| crystal | space group | system | theory | volume per atom [A^3/atom] | experiment |
|---|---|---|---|---|---|
| ScAuGe | P63mc | -0.5% uniaxial strain along [11-20] | HSE06 | 18.6 | unstrained ScAuGe (P63mc): volume = 18.34 Å³/atom (diffraction) |